Calculated properties

Formula  Symmetry  Case  measured  Theory  Remark  Result
monoclinic ordered Ga0.75In0.25N  Cm, #8  -  -  revPBE+D3(BJ)  doubtful: it includes the strain energy of another functional's geometry  ΔE_f -0.4 eV/atom
PdSi  I4/mcm  -  -  LAK  doubtful: it includes the strain energy of another functional's geometry  relative energy vs. the Pnma polymorph 27.68 meV atom⁻¹
delafossite AgTaN2  -  +0.5% biaxial strain in the (11-20) plane  -  GGA-PBE  -  volume 14 Å³/atom
rhombohedral Zr3CN  R-3, #148  -  -  GGA-PBEsol  -  volume 15 Å³/atom
tetragonal SrCuZnGe2  I-4m2, #119  +0.75% biaxial strain in the (001) plane  -  GGA-PBE  -  volume 20 Å³/atom
trigonal MgGeN2  P3m1, #156  -  -  LDA  -  volume 12 Å³/atom
orthorhombic Ta2O5  Pmm2, #25  -1% biaxial strain in the (001) plane  unstrained Ta2O5 (Amm2): band gap 4.0 eV (powder, diffuse reflectance)  PBE0@PBE  -  computed min. direct gap 5.131 eV
orthorhombic ordered Sn0.5Ge0.5N  Ima2, #46  -3% biaxial strain in the (010) plane  -  PET-OMat-S (machine-learned potential)  -  elastic strain energy 18.23 meV atom⁻¹; mean in-plane stress (negative in compression) -7.104 GPa
B2 ZnY  Pm-3m, #221  -  volume 22.56 Å³/atom (diffraction)  MACE-MPA-0 (machine-learned potential)  -  volume 23 Å³/atom
orthorhombic LaTiNO2  Pmma, #51  -  -  r²SCAN  -  ΔE_f -3.0 eV/atom
PtCdIn8  C222  -  -  GGA-PBEsol  -  mass per unit volume 8.287 g cm⁻³; average distance from each atom to its closest neighbor 2.776 angstrom; lattice parameter a 6.718 angstrom; unit-cell edge length b 11.36 angstrom; unit cell dimension c 6.440 angstrom; average Pt-site bond length (8 nearest neighbors) 2.761 angstrom
cubic ZrTe2  Fd-3m, #227  -  ZrTe2 (P-3m1): formation enthalpy -294.1 kJ/mol (powder, 298.15 K, fluorine combustion calorimetry)  GGA-PBEsol  -  ΔE_f -0.8 eV/atom
cubic FePb2TaO6  Fm-3m, #225  -2% biaxial strain in the (111) plane  unstrained FePb2TaO6 (alloy, R3m): ordered moment 3.08 μB (for Fe, 10 K, neutron powder diffraction)  WC  doubtful  maximum local spin moment 3.969 μ_B
hexagonal Rb2Te  P6_3/mmc, #194  at 6 GPa  -  LDA  -  lowest zone-center optical phonon frequency (negative if imaginary) 51.52 cm^-1
tetragonal Pb2OS  P-4m2, #115  -  -  LDA  -  volume 22 Å³/atom
GaSe  -  isolated sheet  -  vdW-DF2  without LO-TO splitting  maximum zone-center phonon frequency (no LO-TO splitting) 275 cm^-1